Calculated properties

formula  symmetry  case  functional  remark  result  measured
In₃La  Pm3̄m  -  LDA  doubtful  average Fermi velocity 4.962 10⁵ m/s  -
TiHfS₄  P2/m  2D sheet, number of layers: 1  PBE+D3(BJ)  -  VBM depth below vacuum 6.00 eV  -
ZnSiS₃  R3m  2D sheet, 2-layer  optB88-vdW  -  cleavage energy Ecl 0.48 J m⁻²  -
Sn₂Si₃Ge₅  P3m1  -  SevenNet-0 (machine-learned potential)  -  elastic stiffness c44 11.37 GPa; maximum phonon frequency at Γ (simulation cell) 331.3 cm^-1  -
TaZrSi₄ (110) surface  F222  6.4 Å thick  GGA-PBE  -  electron work function 4.15 eV  -
Co₂SrAs₂  I4/mmm  -  GGA-PBE  -  a-axis lattice constant 3.978 Å; c lattice constant 11.63 Å  a = 3.955 Å (single crystal, single-crystal XRD)
CuI  P4/nmm  sheet, 1 layer  r²SCAN+D3(BJ)  -  cleavage energy Ecl 0.29 J m⁻²  -
face-centered cubic Sn (110) surface  -  5.1 Å thick  BLYP  -  electron work function 3.88 eV  Sn (I41/amd): work function = 4.38 eV (clean surface in vacuum)
ilmenite-type TiZnO₃ (0001) surface  R3̄  4.7 Å thick  GGA-PBE  -  VBM depth below vacuum 6.00 eV  -
AlScYN₃ (100) surface  C2/m  14.4 Å thick  LDA  -  VBM depth below vacuum 3.61 eV  -
Ge2SSe  P21/m  sheet, 4 layers  GGA-PBE  -  E_vac − E_CBM 3.57 eV  -
WHfO₄  Cmmm  -  r²SCAN  -  mean density of states in a window of roughly ±0.2 eV centred on EF 0.691 states/eV per atom  -
NiSePS2  C2  sheet, 2 layers  PBE+D3(BJ)  -  cleavage energy Ecl 0.39 J m⁻²  -
vacancy-ordered double perovskite Cs2SnBr6  Fm-3m  (111) surface, 12.5 Å film  HSE06@PBE  -  E_vac − E_CBM 4.38 eV  -
WO2  -  (100) film, about 10 Å thick  r²SCAN  -  mean density of states in a window of roughly ±0.2 eV centred on EF 0.378 states/eV per atom  -
Zr₂InScN₄  R3m  neutral In on the Zr site (In_{Zr}) (site 1 of 2), 32-atom cell, chemical potentials of the pure elements  r²SCAN  -  E_form 5.37 eV  -
Al₆P₅N  P31m  -  HSE  -  computed band gap Eg 2.30 eV  -
Fe₂MoB₄  -  thin film exposing the (001) face, ≈12-Å-thick layer  r²SCAN  doubtful  electron work function 4.34 eV  -
Hf₂GeSiO₈  I4̄  -  MACE-MPA-0 (machine-learned potential)  -  elastic stiffness c44 76.52 GPa; Hill-averaged Poisson ratio 0.311; longitudinal acoustic velocity (polycrystalline average) 6.669 km s⁻¹; speed of sound (shear waves, polycrystal) 3.494 km s⁻¹; θD from elastic constants 535.5 K  -
MoWO₆  Pmn2₁  2D sheet, 3-layer  r²SCAN+rVV10  -  me* 0.56 m0  -
Zr₃HfO₈  I4̄2m  Nb replacing Zr (Nb_{Zr}) (site 1 of 2), 1 out of 12  r²SCAN  -  a-axis lattice constant 5.082 Å; c lattice constant 10.43 Å; average of the 4 shortest interatomic distances from the doping site 2.004 Å; atomic volume change ΔΩ/Ω0 -0.274 %  -
sinoite (Si₂N₂O)  -  As replacing O (As_{O}), 1 out of 6  MACE-MPA-0 (machine-learned potential)  -  energy of substitution 6.91 eV  -
w-BN  -  Si replacing B (Si_{B}), 1 out of 18  GGA-PBEsol  -  a-axis lattice constant 2.564 Å; c lattice constant 4.260 Å; average of the 4 shortest interatomic distances from the doping site 1.706 Å; atomic volume change ΔΩ/Ω0 3.067 %  -
AlInLi₂S₄  I4̄  Ga replacing In (Ga_{In}), 1 out of 4  HSE  -  computed largest gap near EF 4.034 eV; computed highest occupied to lowest unoccupied eigenvalue gap 4.034 eV  -
CoP  -  (100) film, about 8 Å thick, with B for the outermost P  rSCAN  -  electron work function 5.20 eV  -
SnSr₂S₄  Ama2  Pb replacing Sn (Pb_{Sn}), 1 out of 4  TPSS  doubtful: it includes the strain energy of another functional's geometry  energy of substitution 1.41 eV  -
MoP2  C2/m  -  GGA-PBEsol  -  atomic volume 14.3 Å³/atom  -
TaW2N3  P-6m2  (11-20) surface, 4.4 Å film  rev-vdW-DF2  -  electron work function 4.44 eV  -
ferroelectric NbLiO₃ (112̄0) surface  R3c  5.1 Å thick  GGA-PBEsol  -  average nearest-neighbor distance 1.853 Å; film thickness t from the outermost nuclear positions 4.730 Å; minimum atomic pair distance r_min 1.785 Å  -
GeSiO₄ (010) surface  P2₁/c  8.7 Å thick  PBE0+D3(BJ)  -  VBM depth below vacuum 10.16 eV  -
GaIn₄Sb₅  Cm  -  GGA-PBE  doubtful  θD from elastic constants 188.2 K  -
NbO₂ (100) surface  C2/m  12.4 Å thick  LDA  -  electron work function 3.16 eV  -